Computed values

- Tl2CdGeS4 in I-42m: DFT-PBEsol formation energy -0.45 eV per atom
- La3YZn3Ga in No. 160: DFT (LDA) (remark: doubtful: it includes the strain energy of another functional's geometry) formation energy -0.34 eV per atom
- Eu2CN2Cl2 in No. 12: DFT-PBEsol formation energy -1.58 eV per atom
- Mg4ZnIn5 in No. 2: PET-OMat-S (machine-learned potential) formation energy -0.06 eV per atom
- Pt8PdCu2 in C2/m: DFT-r2SCAN formation energy -0.09 eV per atom
- SrSiO3 in P-1: DFT-HSE06 (remark: doubtful: it includes the strain energy of another functional's geometry) formation energy -3.15 eV per atom; vs lab value: SrSiO3 (C2/c): formation enthalpy = -3.386 eV/atom (298 K, Kubaschewski's thermochemical tables)
- Sc4VFe3O12 in No. 2: DFT-HSE06 (remark: doubtful: it includes the strain energy of another functional's geometry) formation energy -2.77 eV per atom
- FeRhCoGa in No. 216: DFT-PBEsol formation energy -0.29 eV per atom
- BaSeAsPO8 in No. 8: r²SCAN+D3(BJ) (remark: doubtful: it includes the strain energy of another functional's geometry) formation energy -1.77 eV per atom
- Cs2PtHgBr6 in No. 139: DFT-PBEsol formation energy -1.10 eV per atom
- Ba3PbO5 in No. 215: DFT-PBEsol formation energy -2.05 eV per atom
- RbKAg2Cl6 in No. 2: DFT-PBEsol formation energy -1.06 eV per atom
- Cd6MgMnS4Se4 in No. 10: PET-OMat-S (machine-learned potential) formation energy -0.57 eV per atom
- RuCo2Al3 in No. 123: DFT-PBEsol formation energy -0.62 eV per atom
- SrBi2TiO6 in R3: DFT-HSE06 (remark: doubtful: it includes the strain energy of another functional's geometry) formation energy -2.12 eV per atom
- Cs2AgCoI6 in P-3m1: DFT-PBEsol formation energy -0.86 eV per atom
- Al3Ga3PAs5 in R3: DFT-HSE06 formation energy -0.55 eV per atom
- Bi4SiGeO10 in No. 8: SCAN (remark: doubtful: it includes the strain energy of another functional's geometry) formation energy -1.71 eV per atom
- Li9Mg2CoO3 in No. 164: r²SCAN-L (remark: doubtful: it includes the strain energy of another functional's geometry) formation energy -0.78 eV per atom
- Zr3TiCo4Ge4 in No. 8: DFT-PBEsol formation energy -0.68 eV per atom
- TaMo3W4B4 in Amm2: DFT-HSE06 (remark: doubtful: it includes the strain energy of another functional's geometry) formation energy -0.36 eV per atom
- SrMgZn in No. 129: N12 (remark: doubtful: it includes the strain energy of another functional's geometry) formation energy -0.07 eV per atom
- Ba4SO3 in No. 64: DFT-HSE06 formation energy -2.39 eV per atom
- CdHgZn2Te3Se in No. 6: PET-MAD-S 1.6 (machine-learned potential) formation energy -0.52 eV per atom